Calculated properties

ferroelectric lithium niobate(112̄0) surface (R3c, no. 161), slab thickness = 5.1 Å | PBE | CBM depth below vacuum 2.76 eV; vs expt.: LiNbO3 (R3c): electron affinity 1.5 eV
monoclinic HgZn₃S₄(010) surface (Cm, no. 8), slab thickness = 3.9 Å | PBEsol+D3(BJ) | CBM depth below vacuum 3.51 eV
ZrGeO4 (I-4m2), (100) surface, 5.8 Å film | PBEsol | CBM depth below vacuum 3.91 eV
hexagonal LiBaBi(112̄0) surface (P6̄m2, no. 187), slab thickness = 9.7 Å | r2SCAN | CBM depth below vacuum 2.40 eV
YScInN3, (110) film, about 10 Å thick, with La for the outermost Y | HSE06 | CBM depth below vacuum 2.15 eV
PbSnTe2 (C2/m), (010) surface, 11.5 Å film | PBE | CBM depth below vacuum 4.29 eV
rhombohedral LiMgH₃(112̄0) surface (R3c, no. 161), slab thickness = 9.9 Å | HSE06 | CBM depth below vacuum 2.08 eV
α-tin selenide (Pnma, no. 62), 2D sheet, 1L | LDA | CBM depth below vacuum 3.73 eV; vs expt.: SnSe (orthorhombic (GeS-type, Pnma)): electron affinity 4.03 eV ((100) face, photoemission plus optical absorption)
Ga3As2Sb (I-4m2), (100) surface, 8.2 Å film | PBE+D3(BJ) | CBM depth below vacuum 3.97 eV
tetragonal gallium phosphate(100) surface (I4̄, no. 82), slab thickness = 4.9 Å | SCAN | CBM depth below vacuum 5.09 eV
rhombohedral CdHfCl₆ (R3, no. 146), 2D sheet, 3 monolayers | LDA (remark: doubtful: the reference from which the result counts may be unsound) | CBM depth below vacuum 4.67 eV
monoclinic Sc₅InN₆(100) surface (C2/m, no. 12), slab thickness = 14.3 Å | PBEsol | CBM depth below vacuum 3.38 eV
CdZnS2, (11-20) film, about 8 Å thick (on the ordered crystal's own axes) | r2SCAN | CBM depth below vacuum 3.71 eV
molybdenum trioxide-II (P2₁/m, no. 11), 2D sheet, 2 monolayers | LDA | CBM depth below vacuum 7.12 eV; vs expt.: MoO3 (Pnma): electron affinity 6.4 eV
monoclinic In₆Te₂Se₃S (Cm, no. 8), 2D sheet, 2 monolayers | PBE+D3 (remark: doubtful) | CBM depth below vacuum 4.22 eV
alpha-tin monosulfide(010) surface (Pnma, no. 62), slab thickness = 6.0 Å | r2SCAN | CBM depth below vacuum 4.34 eV; vs expt.: SnS (Pnma): electron affinity 3.65 eV (single crystal, 300 K, XPS and IPES)